Compound	Symmetry	Case	Theory	Result	experiment
MgSi$_{2}$O$_{5}$	Pbam	-	DFT-r2SCAN	heat of formation -3.00 eV per atom	-
ScBO$_{3}$	Cmcm	-	DFT-r2SCAN	K$_{0}$ 196 GPa	ScBO3 (R-3c): bulk modulus = 166 GPa (synchrotron powder XRD in a diamond anvil cell at room temperature)
ZrWSi	Pnma	elements: metals	DFT-r2SCAN	ΔE for the lowest-energy site swap of two unlike atoms 1.84 eV	-
Fe3Pd2Au	C2/m	-	DFT-r2SCAN	total magnetic moment per atom 1.65 Bohr magnetons per atom	-